DFT results

indium nitride (InN) | r2SCAN | isotropic shear modulus μ (Hill approximation): 56.53 GPa | aggregate Young's modulus Y (VRH): 149.4 GPa | elastic stiffness coefficient c11: 224.4 GPa | elastic stiffness coefficient c12: 111.4 GPa | elastic stiffness coefficient c13: 90.55 GPa | elastic stiffness coefficient c33: 224.2 GPa [lab value: C12 = 104 GPa (298 K); InN (P63mc): C11 = 225 GPa (film, grazing-incidence inelastic x-ray scattering), C13 = 108 GPa (film, grazing-incidence inelastic x-ray scattering), C33 = 265 GPa (film, grazing-incidence inelastic x-ray scattering)]
rhombohedral ZrMg2SiO6 (R3) | SevenNet-0+D3(BJ) (machine-learned potential) | isotropic shear modulus μ (Hill approximation): 83.51 GPa | aggregate Young's modulus Y (VRH): 210.5 GPa | elastic stiffness coefficient c11: 319.9 GPa | elastic stiffness coefficient c12: 138.9 GPa | elastic stiffness coefficient c13: 71.83 GPa | elastic stiffness coefficient c33: 185.9 GPa
Ni4Pd (Immm) | PET-OMat-S (machine-learned potential) | isotropic shear modulus μ (Hill approximation): 77.12 GPa | aggregate Young's modulus Y (VRH): 204.0 GPa
trigonal Hg3SSeTe (P3m1) | PET-MAD-S 1.6 (machine-learned potential) | isotropic shear modulus μ (Hill approximation): 13.04 GPa | aggregate Young's modulus Y (VRH): 35.60 GPa | elastic stiffness coefficient c11: 65.88 GPa | elastic stiffness coefficient c12: 33.61 GPa | elastic stiffness coefficient c13: 30.64 GPa | elastic stiffness coefficient c33: 75.90 GPa
trigonal Ga5ScN6 (P3m1) | PET-MAD-S 1.6 (machine-learned potential) | isotropic shear modulus μ (Hill approximation): 82.44 GPa | aggregate Young's modulus Y (VRH): 214.0 GPa | elastic stiffness coefficient c11: 313.8 GPa | elastic stiffness coefficient c12: 117.1 GPa | elastic stiffness coefficient c13: 97.58 GPa | elastic stiffness coefficient c33: 336.4 GPa
BaCaHf2O6 (P4mm), P4mm order with 67% unlike pairs | MACE-MPA-0 (machine-learned potential) (remark: doubtful: the cell is unstable against strain in DFT) | isotropic shear modulus μ (Hill approximation): 54.33 GPa | aggregate Young's modulus Y (VRH): 144.5 GPa | Voigt-Reuss-Hill Poisson ratio ν_VRH: 0.330 | polycrystalline P-wave velocity: 5.454 km/s | polycrystalline transverse sound velocity: 2.746 km/s | elastic Debye temperature θ_D: 375.7 K
trigonal Al2AgCo (P3m1) | EAM (force field) (remark: doubtful: it relaxed to a cell whose proportions differ from the given one's by over 8%) | isotropic shear modulus μ (Hill approximation): 36.76 GPa | aggregate Young's modulus Y (VRH): 98.62 GPa | elastic stiffness coefficient c11: 176.7 GPa | elastic stiffness coefficient c12: 93.41 GPa | elastic stiffness coefficient c13: 68.18 GPa | elastic stiffness coefficient c33: 136.2 GPa
orthorhombic In3GaP3Bi (Pmm2) | PET-MAD-S 1.6 (machine-learned potential) | isotropic shear modulus μ (Hill approximation): 29.00 GPa | aggregate Young's modulus Y (VRH): 74.47 GPa
rhombohedral AlSc3O6 (R3) | PBE | isotropic shear modulus μ (Hill approximation): 88.03 GPa | aggregate Young's modulus Y (VRH): 227.2 GPa | elastic stiffness coefficient c11: 328.8 GPa | elastic stiffness coefficient c12: 152.3 GPa | elastic stiffness coefficient c13: 107.5 GPa
β-copper mercury iodide | GFN1-xTB (tight binding) | isotropic shear modulus μ (Hill approximation): 11.50 GPa | aggregate Young's modulus Y (VRH): 28.60 GPa | elastic stiffness coefficient c11: 27.69 GPa | elastic stiffness coefficient c12: 13.41 GPa | elastic stiffness coefficient c13: 13.78 GPa
trigonal Cd2MgTe3 (P3m1) | PBEsol | isotropic shear modulus μ (Hill approximation): 13.26 GPa | aggregate Young's modulus Y (VRH): 35.80 GPa | elastic stiffness coefficient c11: 61.63 GPa | elastic stiffness coefficient c12: 31.37 GPa | elastic stiffness coefficient c13: 27.15 GPa
tetragonal TiZr2SiO8 (I-4m2) | MACE-MPA-0 (machine-learned potential) | isotropic shear modulus μ (Hill approximation): 71.29 GPa | aggregate Young's modulus Y (VRH): 190.6 GPa | elastic stiffness coefficient c11: 332.7 GPa | elastic stiffness coefficient c12: 71.88 GPa | elastic stiffness coefficient c13: 137.6 GPa | elastic stiffness coefficient c33: 424.1 GPa
FeSi-type ruthenium monosilicide (P213) | PBE | isotropic shear modulus μ (Hill approximation): 108.8 GPa | aggregate Young's modulus Y (VRH): 279.5 GPa | elastic stiffness coefficient c11: 319.1 GPa | elastic stiffness coefficient c12: 164.5 GPa | elastic stiffness coefficient c44: 136.8 GPa
rhombohedral cesium germanium trichloride (CsGeCl3) (R3m) | PBEsol | isotropic shear modulus μ (Hill approximation): 11.48 GPa | aggregate Young's modulus Y (VRH): 27.07 GPa | elastic stiffness coefficient c11: 29.77 GPa | elastic stiffness coefficient c12: 5.90 GPa | elastic stiffness coefficient c13: 8.06 GPa
orthorhombic AlNa3GeSe (Ima2) | SevenNet-0+D3(BJ) (machine-learned potential) | isotropic shear modulus μ (Hill approximation): 8.56 GPa | aggregate Young's modulus Y (VRH): 22.73 GPa | Voigt-Reuss-Hill Poisson ratio ν_VRH: 0.327 | polycrystalline P-wave velocity: 3.431 km/s | polycrystalline transverse sound velocity: 1.740 km/s | elastic Debye temperature θ_D: 200.7 K
orthorhombic Ni2Pt3CoFe2 (Pmm2) | EAM (force field) | isotropic shear modulus μ (Hill approximation): 53.48 GPa | aggregate Young's modulus Y (VRH): 147.2 GPa
cubic niobium nitride (NbN) (Fm-3m) | PET-OMAD-S (machine-learned potential) | isotropic shear modulus μ (Hill approximation): 167.6 GPa | aggregate Young's modulus Y (VRH): 433.8 GPa | elastic stiffness coefficient c11: 685.7 GPa | elastic stiffness coefficient c12: 183.4 GPa | elastic stiffness coefficient c44: 127.2 GPa | Voigt-Reuss-Hill Poisson ratio ν_VRH: 0.294 [lab value: shear modulus = 165 GPa (Voigt average of elastic constants measured by neutron scattering), Young's modulus = 360 GPa (cubic, 298 K), C11 = 608 GPa (295 K, neutron scattering), C12 = 134 GPa (295 K, neutron scattering), C44 = 117 GPa (295 K, neutron scattering), Poisson's ratio = 0.26 (sound velocity)]
orthorhombic Ti2CaS4 (Imma) | PET-OMat-S (machine-learned potential) | isotropic shear modulus μ (Hill approximation): 30.55 GPa | aggregate Young's modulus Y (VRH): 80.32 GPa | total energy with respect to the P2/m structure: 180.0 meV atom⁻¹ | Voigt-Reuss-Hill Poisson ratio ν_VRH: 0.315 | polycrystalline P-wave velocity: 6.225 km/s | polycrystalline transverse sound velocity: 3.237 km/s
trigonal ZnCdSSe (P3m1), at the lattice parameters of HgZnSSe | PET-MAD-S 1.6 (machine-learned potential) | isotropic shear modulus μ (Hill approximation): 21.49 GPa | aggregate Young's modulus Y (VRH): 57.16 GPa | elastic stiffness coefficient c11: 84.99 GPa | elastic stiffness coefficient c12: 42.71 GPa | elastic stiffness coefficient c13: 36.24 GPa | elastic stiffness coefficient c33: 105.1 GPa
monoclinic InYN2 (P21/m) | PET-OMAD-S (machine-learned potential) | isotropic shear modulus μ (Hill approximation): 96.67 GPa | aggregate Young's modulus Y (VRH): 242.4 GPa | highest Gamma-point phonon wavenumber of the calculated cell: 560.6 cm^-1 | energy per atom referenced to the Cmmm atomic arrangement: 4.445 meV atom⁻¹ | Voigt-Reuss-Hill Poisson ratio ν_VRH: 0.254 | polycrystalline P-wave velocity: 6.409 km/s
trigonal MnMgO2 (P3m1) | PBE (remark: not the ground state) | isotropic shear modulus μ (Hill approximation): 34.10 GPa | aggregate Young's modulus Y (VRH): 93.17 GPa | elastic stiffness coefficient c11: 162.3 GPa | elastic stiffness coefficient c12: 94.26 GPa | elastic stiffness coefficient c13: 91.56 GPa | elastic stiffness coefficient c33: 163.2 GPa
tetragonal BiCdCaF (P4/nmm) | PET-MAD-S 1.6 (machine-learned potential) | isotropic shear modulus μ (Hill approximation): 20.26 GPa | aggregate Young's modulus Y (VRH): 53.14 GPa | elastic stiffness coefficient c11: 97.29 GPa | elastic stiffness coefficient c12: 23.64 GPa | elastic stiffness coefficient c13: 34.10 GPa | elastic stiffness coefficient c33: 54.90 GPa
WMo3Ag2Pt2 (Pmm2) | PET-OMat-S (machine-learned potential) | isotropic shear modulus μ (Hill approximation): 59.94 GPa | aggregate Young's modulus Y (VRH): 165.0 GPa
tetragonal Sc2BGe2 (I4/mmm) | SevenNet-0 (machine-learned potential) (remark: doubtful: it relaxed to a cell whose proportions differ from the given one's by over 8%) | isotropic shear modulus μ (Hill approximation): 10.30 GPa | aggregate Young's modulus Y (VRH): 29.36 GPa | elastic stiffness coefficient c11: 79.73 GPa | elastic stiffness coefficient c12: 77.34 GPa | elastic stiffness coefficient c13: 37.92 GPa | elastic stiffness coefficient c33: 119.3 GPa